Computed values

Compound, Space group, System, Theory, Remark, Result, observed
rhombohedral SnHfO4, R-3m, pressurized to 8 GPa, r²SCAN, -, average volume per atom 10 Å3/atom, -
hexagonal TeP2, P6_3/mmc, fixed WP2 cell, PBE, -, ⟨dNN⟩ 2.119 Å; average nearest-neighbor distance at the 6-coordinate Te site 2.510 Å, -
rhombohedral PSb, R3m, -, PBE+D3+SOC, -, average volume per atom 23 Å3/atom, -
monoclinic Rb3CsSe6, Cm, biaxially strained by -4.5% in the (001) plane, PBEsol, -, lattice constant a 10.53 Å; lattice parameter b 7.350 Å; lattice constant c 8.224 Å; density 4.502 g/cm3; ⟨dNN⟩ 2.786 Å; shortest Rb–neighbor distance in the first coordination shell 3.282 Å, -
wurtzite InN, P6_3mc, biaxially strained by -0.75% in the (10-10) plane, PBE, -, average volume per atom 16 Å3/atom, unstrained InN (P63mc): volume = 15.39 Å³/atom (diffraction)
Sc5Al3N8, C2/m, -, HSEsol, -, calculated band-gap energy 1.5 eV, -
orthorhombic Cu2NiMo2Ru3, C222, -, PBEsol, -, density of states N(E) averaged over approximately EF ± 0.2 eV 0.981 states/eV per atom, -
monoclinic Nb2Ta3C5, Cm, -, MACE-MPA-0 (machine-learned potential), -, "GH 86.79 GPa; VRH Young's modulus 238.2 GPa; ν_VRH 0.373; longitudinal wave speed cL in a polycrystal 6.184 km s⁻¹; speed of sound (shear waves, polycrystal) 2.787 km s⁻¹; Debye temperature from elastic wave velocities 411.9 K", -
LiInOTe, Pmm2, -2.25% biaxial strain in the (001) plane, PBE, doubtful, strain energy Es 3.376 meV/atom, -
tetragonal ScFeLa2O6, P4/mmm, -, r²SCAN, doubtful: it includes the strain energy of another functional's geometry, E_form -3.1 eV atom⁻¹, -
trigonal In2AuCu2, P3m1, biaxially strained by +2% in the (10-10) plane, PET-OMAD-S (machine-learned potential), -, average volume per atom 18 Å3/atom, -
zincblende BeO, -, -, PBEsol+D3(BJ), -, E_form -2.9 eV atom⁻¹, "BeO (wurtzite, P63mc): formation enthalpy = -609.6 kJ/mol (298 K)"
hexagonal Co4MoTi, P-6m2, -, PBE, -, density of states N(E) averaged over approximately EF ± 0.4 eV 1.535 states/eV per atom; spin polarization near the Fermi level -6.47 %; largest single-site spin moment (m_max) 1.022 Bohr magnetons, -
tetragonal Y3Si6N11, P4bm, uniaxial strain ∥ [001]: -1%, PBE, -, calculated band-gap energy 3.1 eV, -
rhombohedral InSc3N4, R-3m, -, PBEsol, -, GH 133.7 GPa; VRH Young's modulus 329.5 GPa; elastic stiffness constant C11 411.0 GPa; elastic stiffness constant C12 110.7 GPa; elastic stiffness constant C13 101.2 GPa, -
trigonal Zn2CdO3, P3m1, biaxially strained by -2% in the (0001) plane, PBE, -, average volume per atom 13 Å3/atom, -
zinc-blende AlP, F-43m, on the lattice of GaP, PBEsol, -, bulk elastic modulus 94 GPa, unstrained AlP (F-43m): bulk modulus = 95 GPa
rhombohedral AgNiAl2, R3m, -, MACE-MPA-0 (machine-learned potential), -, bulk elastic modulus 103 GPa, -
hexagonal PbGe, P6_3/mmc, pressurized to 4.5 GPa, PBE, -, lattice constant a 3.871 Å; lattice constant c 7.722 Å; density 9.275 g/cm3; ⟨dNN⟩ 2.953 Å; average nearest-neighbor distance at the 6-coordinate Pb site 2.953 Å, -
hexagonal Fe4Zr3Sb2, P-62m, -, PW91, "doubtful: the average over energy may be far from the value at the Fermi level itself, and can even change the other way", density of states N(E) averaged over approximately EF ± 0.2 eV 0.806 states/eV per atom, -
trigonal SiGe, P-3m1, uniaxial strain ∥ [0001]: -1.5%, PET-OMat-S (machine-learned potential), -, lowest zone-center optical phonon frequency (negative if imaginary) 66.06 cm⁻¹, -
hexagonal MoWV2S8, P-6m2, -, LDA, doubtful, E_form -1.2 eV atom⁻¹, -
Ge2Sb2SeTe4, Cm, +1.6% biaxial strain in the (001) plane, PBEsol, -, maximum distance from Sb to its first-shell neighbors 3.151 Å; (001) out-of-plane strain -0.684 %, -
hexagonal ZnCdSSe, P-6m2, -, optB88-vdW, -, calculated minimum direct band gap 0.967 eV, "Cd0.5Zn0.5S0.5Se0.5 (wurtzite, P63mc): band gap = 2.43 eV (film, 300 K, optical transmission)"
Sb4STe5, Pm, -, PET-OMAD-S+D3(BJ) (machine-learned potential), -, average volume per atom 28 Å3/atom, -
orthorhombic Bi2Se3, Pnma, -, HSE03, -, calculated minimum direct band gap 1.395 eV, "Bi2Se3 (trigonal layered, R-3m): band gap = 0.2 eV (optical measurement)"
orthorhombic Mn4Cu4PAs3, Amm2, biaxially strained by +1% in the (001) plane, PBEsol, not the ground state; doubtful, average in-plane stress (tensile positive) 1.192 GPa, -
C16 RhZr2, -, "(001) biaxial strain, ε∥ = -2.25%, ε⊥ = 0", PET-OMat-S (machine-learned potential), -, strain energy Es 16.50 meV/atom; average in-plane stress (tensile positive) -6.258 GPa, -
WS2, -, nanosheet, r²SCAN, -, valence band maximum below the vacuum level 5.9 eV, -
CPH6F, -, sheet, PBEsol, doubtful, E_vac − E_CBM 2.6 eV, -
orthorhombic TiTeO4, Cmmm, -, PBEsol, without LO-TO splitting, highest phonon wavenumber at q = 0 (without LO–TO splitting) 666 cm⁻¹, -
cubic Na2S, -, -, PBE0, -, calculated band-gap energy 4.1 eV, -